| Compound | Space group | Theory | Result | experiment |
|---|---|---|---|---|
| FeRhPtCu | F4̄3m | r2SCAN | sizes of spin moments (with spin-orbit coupling, Fe) 3.39 μB; sizes of spin moments (with spin-orbit coupling, Rh) 0.79 μB; sizes of spin moments (with spin-orbit coupling, Pt) 0.40 μB; net spin moment (with spin-orbit coupling) 4.42 μB per formula unit | - |
| Pb₂HgO₂Cl₂ | C2/m | r2SCAN+rVV10 | shear modulus 15.0 GPa; Young's modulus 40.0 GPa; Poisson ratio 0.34; density 7.92 g/cm³; hydrostatic bulk modulus 39.5 GPa; universal anisotropy index 0.99 | - |
| Pu₂Ti₂O₅Te₂ | I4/mmm | r2SCAN+rVV10 | nearest neighbours (Ti–O) 1.80 Å; nearest neighbours (Pu–O) 2.41 Å; nearest neighbours (Pu–Te) 3.13 Å | - |
| In₄Ga₅ | I4/mmm | r2SCAN | volume 21.7 Å³ per atom | - |
| Sc5Pd4Ga | P4/mmm | r2SCAN | wavelength (dip in reflectance) 420 nm; reflectance (dip in reflectance) 27 % | - |
| 8H-BaMnO3 | P63/mmc | r2SCAN+U | largest spin moment within a sphere 2.57 μB; best other order less best altermagnet -9.5 meV per magnetic atom | BaMnO3 (P63cm): ordered moment 1.31 μB (for Mn, at 1.7 K, by neutron diffraction, on a powder) |
| Ba₅Ta₂O₁₀ | Cmc2₁ | r2SCAN shifted to the HSE06 gap | refractive index at long wavelengths 1.96; electronic permittivity 3.86; refractive index at 589 nm 2.00; birefringence at long wavelengths 0.022; birefringence at 589 nm 0.022; Abbe number 35 | - |
| RbHgAsSe₃ | P2₁/m | r2SCAN+rVV10 | calculated band gap 1.02 eV | - |
| ScMg₂Cu₉ | R3̄m | r2SCAN | reflectance (450 nm) 61 %; reflectance (550 nm) 67 %; reflectance (633 nm) 70 %; reflectance (650 nm) 71 % | - |
| FePd₃ | I4/mmm | r2SCAN | volume 14.4 Å³ per atom | - |
| Y8CP3S4 | R-3m | r2SCAN | band centre from the Fermi level (filled shells, S 3p) -4.94 eV | - |
| C₆H₁₁ClNO₂Rh | P1̄ | r2SCAN+rVV10 | distance to the next valence band 0.11 eV | - |